r2SCAN+rVV10 gives tetragonal Np(BH4)4 (space group P42/nmc) a ΔHf of -0.18 eV/atom. r2SCAN gives orthorhombic La5Ru2Ag2 (space group Cmce) a mean atoms-in-molecules (AIM) basin volume for La of 24.6 Å3, a mean atoms-in-molecules (AIM) basin volume for Ru of 27.4 Å3 and a mean atoms-in-molecules (AIM) basin volume for Ag of 34.4 Å3. r2SCAN gives triclinic Ba2UOsO8 (space group P-1) a mean atoms-in-molecules (AIM) basin volume for Ba of 25.8 Å3, a mean atoms-in-molecules (AIM) basin volume for U of 15.0 Å3, a mean atoms-in-molecules (AIM) basin volume for Os of 10.2 Å3 and a mean atoms-in-molecules (AIM) basin volume for O of 16.2 Å3. r2SCAN gives tetragonal Zr3NbRu2 (space group P4/mmm) a worst-axis resistivity scaling figure of merit ρ0 × λ of 19.4 ×10⁻¹⁶ Ω m². r2SCAN+rVV10 predicts that cubic Rb2LiAmBr6 (space group Fm-3m) has a volume per atom of 33.1 Å³ per atom. r2SCAN predicts that NdCo4B (space group P6/mmm) has a volume per atom of 12.8 Å³ per atom. In experiments on NdCo4B (P6/mmm), the volume is 12.84 Å³/atom (diffraction). r2SCAN gives orthorhombic SnP4O11 (space group Cmce) a calculated smallest direct gap of 5.03 eV and a calculated band gap in the presence of spin-orbit coupling of 4.99 eV. r2SCAN gives orthorhombic Au2BiP2 (space group Cmcm) a N(EF) with SOC of 0.36 per eV per atom. r2SCAN gives tetragonal ZrPt2In7 (space group I4/mmm) an average interband contribution to Im(ε) in the 800–2500 nm range of 26. r2SCAN predicts that orthorhombic Ca3Ni3Si2 (space group Pnma) has a ⟨q_Bader⟩(Ca) of 1.06 e, a ⟨q_Bader⟩(Ni) of -0.68 e and a ⟨q_Bader⟩(Si) of -0.57 e. r2SCAN predicts that monoclinic Co2Ni5Pd4 (space group C2/m) has a principal EFG component Vzz at the Co site of 3.31 ×10²¹ V/m², a ηQ(Co) of 0.42, an abs(CQ) for Co of 33.6 MHz and a highest Co NQR frequency of 7.06 MHz. r2SCAN gives rhombohedral V2MoRh9 (space group R3m) a N_3d(EF) of V in states/(eV·V atom) of 0.50, a N_4d(EF) of Mo in states/(eV·Mo atom) of 0.46 and a N_4d(EF) of Rh in states/(eV·Rh atom) of 0.58. r2SCAN predicts that rhombohedral CsBe2GaF8 (space group R-3m) has a ΔHf of -3.24 eV/atom. r2SCAN predicts that the 119Sn Mössbauer spectrum of LaSc2Ag2Sn2 (space group R-3m) has a tin isomer shift referenced to SnO2 or CaSnO3 of 1.77 mm/s, a quadrupolar splitting for Sn of 0.68 mm/s, a principal EFG component Vzz at the Sn site of -8.17 ×10²¹ V/m² and a ηQ(Sn) of 0.00. r2SCAN+U shifted to the HSE06 gap gives BaWF5 (space group C2/c) a refractive index n (λ → ∞) of 1.51, an ε_inf of 2.28, a n(589 nm) of 1.52, a birefringence Δn at long wavelengths of 0.015, an optical birefringence at 589 nm of 0.016 and a V-number of 56. r2SCAN gives orthorhombic Y3Ag4Zn2 (space group Amm2) a free-carrier plasma energy without interband screening of 4.18 eV, a smallest eigenvalue of the unscreened plasma frequency tensor of 3.49 eV, a lowest plasmon energy ħω_pl of 11.62 eV, a quasi-static Q_LSPR (−ε1/ε2) at 633 nm of 0.02, a solar absorptance of an opaque sample of 36 % and a daylight transmittance of a 10 nm film of 26 %. r2SCAN+rVV10 gives trigonal WMo3Te4Se4 (space group P3m1) a shear elastic modulus of 33.2 GPa, an elastic modulus of 80.1 GPa, a ν of 0.21, a mass density of 7.80 g/cm^3, a B of 36.7 GPa and a Ranganathan–Ostoja-Starzewski anisotropy index of 2.9. r2SCAN+rVV10 gives monoclinic Ba2Cu2NpSe5 (space group C2/m) a per-atom electron population of the occupied Ba(5p) states of 6.0, an occupied Ba 5p band center relative to the valence band maximum of -12.97 eV, a per-atom electron population of the occupied Cu(3d) states of 9.7, an occupied Cu 3d band center relative to the valence band maximum of -2.03 eV, a per-atom electron population of the occupied Np(6d) states of 2.4 and a per-atom electron population of the occupied Np(5f) states of 4.0. HSE06 gives K2ZrSe3 (space group Cmcm) a calculated electronic band gap of 1.95 eV. r2SCAN gives tetragonal Dy2InGe2 (space group P4/mbm) a per-atom electron population of the occupied Dy(5d) states of 2.2, a mean energy of the filled dysprosium 5d states measured from the Fermi level of -2.68 eV, a per-atom electron population of the occupied In(5s) states of 1.1, a mean energy of the filled indium 5s states measured from the Fermi level of -5.80 eV, a per-atom electron population of the occupied In(5p) states of 2.0 and a mean energy of the filled indium 5p states measured from the Fermi level of -3.44 eV. r2SCAN gives tetragonal Mg6GaSn (space group P4/mmm) an absorptive part of the interband relative permittivity at 3 eV of 11 and an absorptive part of the interband relative permittivity at 5 eV of 1.6. HSE06 gives Pb4La2O7 (space group P-1) a calculated electronic band gap of 3.13 eV. r2SCAN shifted to the HSE06 gap gives monoclinic RbLuP2O7 (space group P21/c) a n (λ = 589 nm, E at 16° to a) of 1.58, an index of refraction along b at a wavelength of 589 nm of 1.59 and a principal refractive index at 589 nm (axis inclined 31° to c) of 1.60. r2SCAN predicts that Hf2As (space group Pnma) has a volume per atom of 19.3 Å³ per atom.